[DFT-PBEsol] BaPd2As2 (C2/m): density of states within about 0.4 eV of the Fermi energy = 0.474 states/eV per atom
[DFT-PBEsol] Au2Pd3 (Immm): cell volume per atom = 15.4 Å3/atom
[PET-MAD-S 1.6 (machine-learned potential)] PdPtGeSi (Pm), (2,2) superlattice: cell volume per atom = 15.7 Å3/atom
[PET-OMat-S (machine-learned potential)] HfZrNbN3 (P3m1): formation energy from the elements = -1.54 eV atom⁻¹
[MACE-MPA-0 (machine-learned potential)] BaSrZr2O6 (P4/mmm), (1,1) superlattice: cell volume per atom = 15.1 Å3/atom
[PET-OMAD-S (machine-learned potential)] Ta2Nb2C2TeS (Pmn2_1), (2,2) superlattice: bulk modulus B = 211 GPa
[DFT (LDA)] GeBiSbSe4, sheet, two layers, parallel, Se over a deeper Se (remark: doubtful): vacuum work function = 4.90 eV
[DFT (LDA)] MnFeCo (I4mm): calculated band gap = 0.00 eV
[PET-OMat-S (machine-learned potential)] TiCrN2 (P4/mmm): elastic stiffness c44 = 104.8 GPa, VRH Poisson's ratio = 0.243, polycrystalline longitudinal sound velocity = 8.246 km s⁻¹, S-wave velocity of the polycrystalline material = 4.806 km s⁻¹, elastic-constant Debye temperature TD = 756.4 K
[DFT-PBE] FePtPdNi (Pmmm): a-axis lattice constant = 3.671 angstrom, unit cell dimension b = 3.847 angstrom, c = 3.872 angstrom, crystal density = 12.63 g/cm^3, mean nearest-neighbour distance = 2.659 angstrom, mean Fe–neighbor distance (12 nearest neighbors) = 2.685 angstrom
[DFT (LDA)] WSSe, freestanding sheet, two stacked monolayers, same orientation, sulfur over hollow sites: calculated band gap = 0.95 eV
[DFT (LDA)] FeCoPtNi (Pmmm) (remark: doubtful: it includes the strain energy of another functional's geometry): formation energy from the elements = -0.05 eV atom⁻¹
[DFT-PBEsol] ZrWSn2Se4S4 (C2/m), (1,1) superlattice: calculated band gap = 0.00 eV
[HSE06@PBE] GaSe, freestanding sheet, two monolayers stacked with a 180° twist, selenium above selenium: electron affinity = 3.58 eV
[DFT-PBE] SbTe4 (P4/mcc): cell volume per atom = 33.9 Å3/atom
[DFT-PBE] ScInN2 (P3m1), (2,2) superlattice: calculated band gap = 1.28 eV
[optB88-vdW] SnS2, freestanding sheet: IP = 6.96 eV
[SCAN] HfSi2C3 (P63mc): electron effective mass m* = 0.64 m_e
[DFT (r2SCAN)] Ti2TaNbCu4 (P4/mmm) (remark: doubtful): density of states within about 0.4 eV of the Fermi energy = 0.944 states/eV per atom
[DFT-PBE] NiFe2Co (P-6m2): net magnetization = 1.82 μB/atom
[DFT-PBE] Ba2AgAuBi2 (P-3m1), 2 + 2 superlattice: cell volume per atom = 34.0 Å3/atom
[DFT (r2SCAN)] ZrTaW (Imma): cell volume per atom = 19.0 Å3/atom
[DFT-PBE] Li4Cu2GeSb (P-4m2), (2,2) superlattice: crystal density = 4.969 g/cm^3, mean nearest-neighbour distance = 2.634 angstrom, a-axis lattice constant = 4.310 angstrom, c = 12.57 angstrom, mean Ge–neighbor distance (8 nearest neighbors) = 2.598 angstrom, mean Sb–neighbor distance (8 nearest neighbors) = 2.739 angstrom
[DFT-PBEsol] rutile HfO2: cell volume per atom = 12.3 Å3/atom [observed: HfO2 (P21/c): volume = 11.53 Å³/atom (diffraction)]
[GW (G0W0@PBE)] WMoSe2Te2 (P3m1) (remark: doubtful): calculated band gap = 1.10 eV
[DFT (LDA)] TaS2, sheet, two layers, turned 180°, S over a hollow: vacuum work function = 6.19 eV
[DFT-PBEsol] Rb2Au6P2IBr (P3m1), (2,2) superlattice: crystal density = 7.582 g/cm^3, mean nearest-neighbour distance = 2.583 angstrom, a-axis lattice constant = 5.882 angstrom, c = 23.70 angstrom, mean Br–neighbor distance (3 nearest neighbors) = 2.686 angstrom
[rev-vdW-DF2] InBSb2 (P-4m2): density of states within about 0.4 eV of the Fermi energy = 0.199 states/eV per atom
[DFT-PBEsol] Cd2MgZnAs2I2 (Pm), 1 + 1 superlattice: formation energy from the elements = -0.35 eV atom⁻¹
[DFT-PBE] Sc2AlN3 (Immm) (remark: doubtful): electron effective mass m* = 0.32 m_e
[rev-vdW-DF2] ZrTe2, freestanding sheet, 2L, θ = 0°, Te aligned over a deeper Te atom: density of states within about 0.2 eV of the Fermi energy = 0.313 states/eV per atom
[DFT-PBE] cubic CsSnBr3 (Pm-3m): calculated band gap = 0.60 eV